Computed values

crystal & space group & case & lab value & method & remark & result \\
\hline
zincblende Si$_{0.5}$Ge$_{0.5}$ & - & - & Si0.5Ge0.5 (alloy, amorphous): optical gap 1.45 eV (film, hydrogenated a-Si,Ge:H, about 50 at.% Ge, glow discharge, Tauc plot) & HSE06 hybrid DFT & - & calculated widest gap near the Fermi level 1.268 eV; calculated gap between filled and empty levels 1.268 eV \\
scheelite-type YVO$_{4}$ & - & - & YVO4 (I41/amd): band gap 3.7 eV (host lattice of activated phosphor) & HSE06 hybrid DFT & - & calculated widest gap near the Fermi level 4.398 eV; calculated gap between filled and empty levels 4.398 eV \\
LiInW$_{2}$O$_{8}$ & C2/c, No. 15 & - & - & HSE06 hybrid DFT & - & calculated widest gap near the Fermi level 4.731 eV; calculated gap between filled and empty levels 4.731 eV \\
Hg2Zn5S6Se & P1 & neutral Hg vacancy (next to 2 S and 2 Se), 28-atom cell & - & DFT-LDA & - & calculated widest gap near the Fermi level 0.979 eV; calculated gap between filled and empty levels 0.979 eV \\
wurtzite-derived BeSiN$_{2}$ & - & Co substituting for Si (Co$_{\mathrm{Si}}$), 1 out of 8 & - & r2SCAN meta-GGA & - & calculated widest gap near the Fermi level 3.513 eV; calculated gap between filled and empty levels 0.718 eV \\
LaPO4 & P21/c & - & band gap 8.7 eV & HSE06 hybrid DFT & - & calculated widest gap near the Fermi level 7.486 eV; calculated gap between filled and empty levels 7.486 eV \\
K$_{4}$Na$_{2}$AsBi & P-6m2, No. 187 & Se substituting for Bi (Se$_{\mathrm{Bi}}$), 1 out of 4 & - & r2SCAN0 & - & calculated widest gap near the Fermi level 0.428 eV; largest spin moment on one atom 0.008 μB \\
Ag$_{2}$Cr$_{2}$O$_{7}$ & C2/m, No. 12 & Ca substituting for Ag (Ca$_{\mathrm{Ag}}$), 1 out of 6 & - & HSE06 hybrid DFT & - & calculated widest gap near the Fermi level 1.129 eV; calculated gap between filled and empty levels 0.000 eV; net spin moment of the cell 1 μB; largest spin moment on one atom 0.418 μB \\
ordered In$_{0.625}$Ga$_{0.375}$P$_{0.375}$As$_{0.625}$ & Pmm2, No. 25 & - & - & B3LYP & - & calculated widest gap near the Fermi level 1.022 eV; calculated gap between filled and empty levels 1.022 eV \\
ordered Mg$_{0.125}$Cd$_{0.5}$Zn$_{0.375}$S & Pm, No. 6 & neutral vacancy on the S sublattice (V$_{\mathrm{S}}$) (site 3 of 8), supercell size: 32 atoms & - & DD-r2SCANH & - & calculated widest gap near the Fermi level 2.748 eV; calculated gap between filled and empty levels 2.748 eV \\
Ga$_{3}$Al$_{4}$P$_{7}$ & R3, No. 146 & neutral P on the Ga site (P$_{\mathrm{Ga}}$), supercell size: 28 atoms & - & RS-DDH & - & calculated widest gap near the Fermi level 1.080 eV; calculated gap between filled and empty levels 0.818 eV \\
Ga$_{3}$P$_{2}$As & P6$_{3}$mc, No. 186 & neutral vacancy on the As sublattice (V$_{\mathrm{As}}$), supercell size: 36 atoms & - & M08-SO & doubtful & calculated widest gap near the Fermi level 0.588 eV; net spin moment of the cell 1 μB \\
α-Li$_{2}$IrO$_{3}$ & C2/m, No. 12 & Rh substituting for Ir (Rh$_{\mathrm{Ir}}$), 1 out of 6 & undoped Li2IrO3 (C2/m): band gap 0.34 eV (optical conductivity onset) & DSH+SOC & - & calculated widest gap near the Fermi level 1.905 eV \\
CN & Pnnm, No. 58 & - & - & HSE06 hybrid DFT & - & calculated widest gap near the Fermi level 5.373 eV; calculated gap between filled and empty levels 5.373 eV \\
CsRb$_{2}$YI$_{6}$ & R3, No. 146 & neutral Cs on the Rb site (Cs$_{\mathrm{Rb}}$) (site 2 of 2), supercell size: 30 atoms & - & HISS & - & calculated widest gap near the Fermi level 5.046 eV; calculated gap between filled and empty levels 5.046 eV \\
HfZrS2Se2 & - & As substituting for S (next to 2 Hf and 1 Zr) in a sheet, 1 in 12 & - & HSE06 hybrid DFT & doubtful: the k-mesh, or the interpolation on it, may be too coarse & calculated widest gap near the Fermi level 1.275 eV \\
ordered Sn$_{0.75}$Si$_{0.25}$O$_{2}$ & Immm, No. 71 & neutral interstitial O (O$_{\mathrm{i}}$), supercell size: 36 atoms & - & HSE06 hybrid DFT & - & calculated widest gap near the Fermi level 3.509 eV; calculated gap between filled and empty levels 3.509 eV \\
ordered In$_{0.125}$Al$_{0.875}$N & Cm, No. 8 & neutral vacancy on the Al sublattice (V$_{\mathrm{Al}}$) (site 1 of 5), supercell size: 32 atoms & - & r2SCAN+rVV10 & - & calculated widest gap near the Fermi level 1.472 eV; calculated gap between filled and empty levels 0.729 eV \\
MgSiO3 post-perovskite & Cmcm & Bi substituting for Si, 16.7% Bi & undoped MgSiO3 (enstatite, Pbca): band gap 8.8 eV (300 K, normal-incidence specular reflectance) & HSE06 hybrid DFT & doubtful: a missing or small moment may come from starting with too little spin, or none & calculated widest gap near the Fermi level 2.979 eV; calculated gap between filled and empty levels 0.000 eV \\
Mg3MnO4 & Pmmm & N substituting for O (site 1 of 3), 1 in 16 & - & TASK & - & calculated widest gap near the Fermi level 3.640 eV; calculated gap between filled and empty levels 0.000 eV \\
In7AlP8 & Fmm2 & Te substituting for P (site 4 of 4), 12.5% Te & - & HSE06 hybrid DFT & - & calculated widest gap near the Fermi level 1.236 eV; calculated gap between filled and empty levels 0.000 eV \\
HgZnS2 & I-42d & Li substituting for Zn, 1 in 8 & - & HSE06 hybrid DFT & - & calculated widest gap near the Fermi level 1.793 eV; calculated gap between filled and empty levels 0.000 eV \\
Ag$_{2}$BiO$_{3}$ & Pnn2, No. 34 & Hg substituting for Ag (Hg$_{\mathrm{Ag}}$) (3-fold site), 1 out of 8 & undoped Ag2BiO3 (orthorhombic Pnn2): band gap 1.25 eV (ceramic, spectroscopic ellipsometry) & DFT-LDA & - & calculated widest gap near the Fermi level 0.773 eV; calculated gap between filled and empty levels 0.000 eV \\
tavorite LiFeSO$_{4}$F & P-1, No. 2 & vanadium substituting for S, 1 out of 4 & - & HISS & doubtful & calculated widest gap near the Fermi level 1.210 eV \\